Simulation summary

KNaGdTaO₅ (space group P4/nmm, No. 129) was studied in GGA-PBEsol, where its largest single-site spin moment (m_max) equals 6.883 μ_B.
Within LDA+U, In₂MnTeO₈ (100) (space group Cmmm, No. 65) (9.9 Å thick layer) is found to have a largest single-site spin moment (m_max) of 3.146 μ_B.
Within r²SCAN, cesium hexachlororuthenate (110) (space group Fm3̄m, No. 225) (7.2 Å thick layer) is found to have a largest single-site spin moment (m_max) of 1.450 μ_B.
Within MS1, melilite-type Sr₂CuSi₂O₇ is found to have a largest single-site spin moment (m_max) of 0.737 μ_B.
Within PBEsol+U, PrTeCl (space group P4/nmm, No. 129) is found to have a largest single-site spin moment (m_max) of 1.925 μ_B.
Within r2SCAN+D3(BJ)-ATM, VInF₃ (space group C2/m, No. 12) is found to have a largest single-site spin moment (m_max) of 1.981 μ_B.
Within MVS, TiGaF6 (space group R-3) is found to have a largest single-site spin moment (m_max) of 0.904 μ_B.
Ba₃NbFe₂O₉ (space group P3̄m1, No. 164) was studied in LDA, where its largest single-site spin moment (m_max) equals 2.925 μ_B.
Within HSE, NiGeO₃ (0001) (space group R3̄, No. 148) (4.5 Å thick layer) is found to have a largest single-site spin moment (m_max) of 1.663 μ_B.
LiMnF₄ (001) (space group P2₁/c, No. 14) (13.1 Å thick layer) was studied in GGA-PBEsol, where its largest single-site spin moment (m_max) equals 3.327 μ_B.
Within TASK, Cs₂TlTiCl₆ (space group R3̄, No. 148) is found to have a largest single-site spin moment (m_max) of 0.992 μ_B.
Within GGA-PBEsol, honeycomb layered Na₃SbCo₂O₆ (010) (4.5 Å thick layer) is found to have a largest single-site spin moment (m_max) of 2.284 μ_B.
Within GGA-PBEsol, terbium oxytelluride (101) (space group I4/mmm, No. 139) (3.7 Å thick layer) is found to have a largest single-site spin moment (m_max) of 5.715 μ_B.
A (110) film of SrMnZrN₃ (~9 Å thick, indexed on the ordered crystal's axes) was studied in HISS, where its largest single-site spin moment (m_max) equals 2.969 μ_B.
Within LDA, MnO (space group R-3m) (under -3.6% of biaxial strain in the (0001) plane) is found to have a largest single-site spin moment (m_max) of 4.531 μ_B. When unstrained MnO (R-3m) is measured, the ordered moment is 4.61 μB (for Mn, 2 K, neutron powder diffraction).
The point defect V_Sn× in Cd₃SnTe₄ (space group I4̄2m, No. 121) (32 atoms per supercell) was studied in vdW-DF2, where its largest single-site spin moment (m_max) equals 0.000 μ_B.